- Si11Sn3 [#160], same cell size and shape as Ge3Si11: WC density of states within about 0.4 eV of the Fermi level 0.107 states/eV per atom
- CdPbGeO4 [Pmc21], +1.6% biaxial strain in the (100) plane, other dimensions held: r2SCAN (remark: without LO-TO splitting) highest zone-center phonon 526 cm-1
- Br3ClP4Se4 [#8]: rVV10 volume 25.2 Å³/atom
- AuInSn2 [#139], same cell size and shape as AuAg2In: r2SCAN density of states within about 0.2 eV of the Fermi level 0.344 states/eV per atom, Drude plasma energy (mean over directions) 10.65 eV, Drude plasma energy (in the basal plane) 10.45 eV, Drude plasma energy (along c) 11.04 eV, resistivity times mean free path, ρλ (mean over directions) 6.897 10⁻¹⁶ Ω m², resistivity times mean free path, ρλ (in the basal plane) 7.270 10⁻¹⁶ Ω m²
- Ag3Al [#65]: vdW-DF-cx volume 16.4 Å³/atom
- Si11C [P3m1]: r2SCAN+SOC volume 18.5 Å³/atom
- As5BGa4 [#119]: PET-OMAD-S (machine-learned potential) volume 20.7 Å³/atom
- beryllium telluride [#136]: HSE06 theoretical band gap 2.67 eV [experiment: BeTe (zincblende, F-43m): band gap = 2.7 eV]
- BrCs3F2 [#164]: r2SCAN electron effective mass 0.42 m_e
- CuMgRhZn [#47]: r2SCAN volume 13.7 Å³/atom
- BClSe [#38]: EV93 theoretical band gap 2.12 eV
- As4In2MgSn [#121], (001) in-plane biaxial strain of +1.5%: CHGNet 0.3.0 (machine-learned potential) volume 28.9 Å³/atom
- F5GaNa2 [#123]: PET-MAD-S 1.6 (machine-learned potential) (remark: without LO-TO splitting) highest zone-center phonon 659 cm-1
- AsLaZr [#129]: MS-PBEl density of states within about 0.2 eV of the Fermi level 0.816 states/eV per atom
- Ca2O6PbW [#12]: MACE-MPA-0 (machine-learned potential) elastic Debye temperature 327.3 K
- AgAu2 [#12]: r2SCAN lowest optical phonon at the zone centre (negative if imaginary) 66.91 cm⁻¹
- CdHg5S2Se4 [#1], (001) in-plane biaxial strain of +0.5%: PBEsol (remark: without LO-TO splitting) highest zone-center phonon 262 cm-1
- Cd2Pb4S3Se3 [#12]: r2SCAN lattice constant a 7.285 Å, lattice constant b 12.54 Å, lattice constant c 7.284 Å, density 7.410 g/cm³, mean distance to the nearest neighbour 2.838 Å, β of the conventional cell 110.9 °
- Cr2La2O3S2 [#139]: PBEsol (remark: not the ground state; doubtful: the cells may be in different spin or electronic states, so their differences needn't come from the stated change) volume 14.8 Å³/atom
- AlInSb2 [#160]: r2SCAN lowest optical phonon at the zone centre (negative if imaginary) 31.36 cm⁻¹
- CoCuRuW [#47]: r2SCAN formation energy 0.20 eV/atom
- As2In3P2Sb [#38]: r2SCAN density 4.948 g/cm³, mean distance to the nearest neighbour 2.607 Å, lattice constant a 4.433 Å, lattice constant b 8.506 Å, lattice constant c 12.07 Å, mean distance from the Sb site to its 4 nearest neighbours 2.700 Å
- La2NiZn [Amm2]: PBEsol+DMFT largest lasting moment of a d shell in the paramagnet 0.044 μB, largest instantaneous moment of a d shell 1.010 μB, mass enhancement of the quasiparticles 1.057
- CaSn4 [#139]: HSE06 formation energy -0.07 eV/atom